{"formula": "MgHg2N2", "sg": "P-3m1", "case": "neutral Hg vacancy, 35-atom cell, from the pure elements", "xc": "MACE-MPA-0 (machine-learned potential)", "E_form [eV]": 0.88}
{"formula": "RuAl", "sg": "#166", "case": "ε_biaxial = +1%, strain plane (111)", "xc": "revPBE", "DOS within ~0.4 eV of EF [states/eV per atom]": 0.745}
{"formula": "YSc2InN4", "sg": "P2/m", "case": "neutral In vacancy, 32-atom cell, from the pure elements", "xc": "r2SCAN", "remark": "doubtful: it includes the strain energy of another functional's geometry", "E_form [eV]": 5.20}
{"formula": "SnC", "sg": "Pnnm", "xc": "PBE+D3(BJ)", "DOS within ~0.4 eV of EF [states/eV per atom]": 0.105}
{"formula": "InSbSeTe2", "sg": "#160", "case": "ultrathin sheet, 1 ML", "xc": "PBE+D3(BJ)", "remark": "doubtful", "ionisation energy [eV]": 5.32}
{"formula": "MgZn2O3", "sg": "Imm2", "case": "(010) surface, 9.7 Å film", "xc": "PBE", "calculated smallest valence-to-conduction band gap at the same k-point [eV]": 1.800, "experiment": "MgZn2O3 (alloy, P63mc): band gap 3.99 eV (film, optical transmission)"}
{"formula": "(010) PdNiSi surface", "sg": "#38", "case": "film thickness 5.6 Å", "xc": "r2SCAN", "remark": "doubtful: it includes the strain energy of another functional's geometry", "surface energy γ [J/m²]": 1.61}
{"formula": "AlB3N2As2", "sg": "#44", "xc": "PET-OMat-S (machine-learned potential)", "remark": "doubtful: it relaxed to a cell whose proportions differ from the given one's by over 8%", "E_f [eV atom⁻¹]": -0.02}
{"formula": "BeCdSn2P4", "sg": "#82", "xc": "RPBE", "effective mass of electrons [m₀]": 0.10}
{"formula": "(110) chalcopyrite LiInTe2 surface", "case": "film thickness 9.2 Å", "xc": "PBE", "CBM depth below vacuum [eV]": 3.93}
{"formula": "(11-20) In3PAs2 surface", "sg": "#156", "case": "film thickness 6.5 Å", "xc": "PBE", "average nearest-neighbor distance ⟨dNN⟩ [Å]": 2.616, "film thickness t from the outermost nuclear positions [Å]": 4.901, "shortest interatomic distance [Å]": 2.544}
{"formula": "Mn", "sg": "#225", "xc": "PBEsol", "remark": "doubtful", "DOS within ~0.2 eV of EF [states/eV per atom]": 1.499, "average Fermi velocity [10⁵ m/s]": 3.972}
{"formula": "(010) Ga3P2As surface", "sg": "#44", "case": "film thickness 17.8 Å", "xc": "PBE", "ionisation energy [eV]": 5.09}
{"formula": "monoclinic ZrO2", "case": "neutral O self-interstitial, periodic cell with 24 atoms", "xc": "HSE06", "calculated maximum bandgap in the neighbourhood of the Fermi energy [eV]": 5.244, "calculated HOMO-LUMO gap [eV]": 5.244, "experiment": "undoped ZrO2 (P21/c): band gap 5.5 eV"}
{"formula": "Ag4BrClI2", "sg": "#107", "case": "ultrathin sheet, 2-layer", "xc": "rVV10", "remark": "doubtful", "CBM depth below vacuum [eV]": 5.21}
{"formula": "Hf3Ge2", "sg": "#127", "case": "Mo atom occupying a Hf lattice site (6-fold site), 1 out of 18", "xc": "r2SCAN", "a-axis lattice constant [Å]": 7.101, "c-axis lattice parameter [Å]": 3.667, "average distance from the dopant site to its 6 nearest neighbors [Å]": 2.741, "change in average atomic volume [%]": -1.338}
{"formula": "AlBNP", "sg": "#156", "case": "neutral antisite B on the P sublattice, -1% biaxial epitaxial strain on (0001) (ordered-phase indexing), 36-atom simulation cell", "xc": "SCAN", "remark": "doubtful", "M_tot per cell [μB]": 0.222, "maximum spin magnetic moment on a single atom [μB]": 0.016}
{"formula": "WCrN2", "sg": "#107", "xc": "PBE", "V/N [Å³/atom]": 11.0}
{"formula": "ScInAl2N4", "sg": "#6", "xc": "PBE", "remark": "doubtful", "directionally averaged hole effective mass (harmonic mean) [m₀]": 4.193}
{"formula": "(11-20) wurtzite AlP surface", "case": "film thickness 9.7 Å", "xc": "LDA", "calculated smallest valence-to-conduction band gap at the same k-point [eV]": 1.832, "experiment": "bulk AlP (F-43m): smallest direct gap 3.6 eV (298 K, at zone centre)"}
{"formula": "hexagonal GaTe", "sg": "P63/mmc", "case": "sheet, 3 layers", "xc": "PBEsol+D3", "calculated Eg [eV]": 0.45, "experiment": "GaTe (P63/mmc): smallest direct gap 1.45 eV (film, optical transmission)"}
{"formula": "Cd3ZnTeSSe2", "sg": "#8", "xc": "PBEsol", "ΔE_mix vs. Cmm2 Cd3ZnS2Se2 and Cmm2 Cd3ZnTe2Se2 [meV/atom]": 10.57, "directionally averaged hole effective mass (harmonic mean) [m₀]": 0.146, "G_Hill [GPa]": 17.37, "Young's modulus E in the Hill approximation [GPa]": 46.91, "highest zone-center phonon frequency of the computed cell [cm-1]": 281.8}
{"formula": "Sn4Ge5Si5", "sg": "#1", "xc": "LDA", "DOS within ~0.4 eV of EF [states/eV per atom]": 0.053}
{"formula": "W4GeSi7", "sg": "Amm2", "case": "Zn substituting for Si (site 3 of 5), 1 in 14", "xc": "PBEsol", "DOS within ~0.4 eV of EF [states/eV per atom]": 0.241}
{"formula": "(110) cubic K2SiF6 surface", "case": "film thickness 8.6 Å", "xc": "PET-OMat-S (machine-learned potential)", "surface energy γ [J/m²]": 0.19}
{"formula": "(111) IrSi2 surface", "sg": "#225", "case": "film thickness 9.8 Å", "xc": "PBEsol", "surface energy γ [J/m²]": 1.26}
{"formula": "pyrite-type SiP2", "sg": "Pa-3", "case": "(001) surface, 5.7 Å film", "xc": "r2SCAN", "work function [eV]": 4.72}
{"formula": "Ca2Au2Pb", "sg": "P4/mbm", "case": "(100) surface, 11.7 Å film", "xc": "PBE+D3", "remark": "doubtful", "DOS within ~0.2 eV of EF [states/eV per atom]": 0.472}
{"formula": "Ge7Si", "sg": "P3m1", "case": "neutral Si-on-Ge antisite (site 5 of 7), 32-atom cell, Ge-rich", "xc": "PET-OMat-S (machine-learned potential)", "E_form [eV]": -0.03}
{"formula": "SnSi5C6", "sg": "P31m", "case": "neutral C vacancy (site 2 of 3), 36-atom cell, from the pure elements", "xc": "PBE", "E_form [eV]": 3.54}
{"formula": "In6TeSe3S2", "case": "ultrathin sheet", "xc": "r2SCAN+D4", "remark": "doubtful", "CBM depth below vacuum [eV]": 4.32}
{"formula": "(010) ZrTiC2 surface", "sg": "#59", "case": "film thickness 9.6 Å", "xc": "PBEsol", "average nearest-neighbor distance ⟨dNN⟩ [Å]": 2.002, "film thickness t from the outermost nuclear positions [Å]": 8.555, "shortest interatomic distance [Å]": 1.591}